* YCu2Ge2 in I4/mmm: PET-OMat-S (machine-learned potential) E_f -0.52 eV per atom
* HfZr3S2Se4Te2, sheet: GGA-PBEsol E_f -1.27 eV per atom
* K3P in P63/mmc: GGA-PBEsol (remark: doubtful: it includes the strain energy of another functional's geometry) E_f -0.22 eV per atom
* ZnGeN2 (zinc germanium nitride) in R3m: LDA (remark: doubtful: it includes the strain energy of another functional's geometry) E_f -0.42 eV per atom
* ordered Ta0.75Nb0.25S2 in P-3m1: r2SCAN+D3(BJ) E_f -1.27 eV per atom
* PdTeS in Pca2_1: LDA (remark: doubtful: it includes the strain energy of another functional's geometry) E_f -0.30 eV per atom
* Si3GeSn2 in P3m1: GGA-PBEsol E_f 0.17 eV per atom
* zinc-blende cadmium sulfide: LDA (remark: doubtful: it includes the strain energy of another functional's geometry) E_f -0.68 eV per atom [experiment: formation enthalpy = -148 kJ/mol (give or take 0.022, at 298 K, by oxide melt solution calorimetry)]
* Si3Ge2C3 in Fmm2: PET-OMAD-S (machine-learned potential) E_f 0.28 eV per atom
* Y2ZnSe4 spinel: PET-OMAD-S (machine-learned potential) E_f -1.50 eV per atom
* CsRbSnClI5 in Imm2: GGA-PBE E_f -1.14 eV per atom
* CuPt-ordered Ga0.5Al0.5As in R3m: PET-OMAD-S+D3(BJ) (machine-learned potential) E_f -0.31 eV per atom
* ordered Al0.125Ga0.875P0.875Sb0.125 in Cm: SevenNet-0 (machine-learned potential) E_f -0.39 eV per atom
* ZrHfTi2O8 in P-1: SCAN (remark: doubtful: it includes the strain energy of another functional's geometry) E_f -3.59 eV per atom
* PtPdNi2Si4 in Pm: PET-OMat-S (machine-learned potential) E_f -0.53 eV per atom
* TaNbC in P3m1: GGA-PBE (remark: doubtful: it includes the strain energy of another functional's geometry) E_f -0.62 eV per atom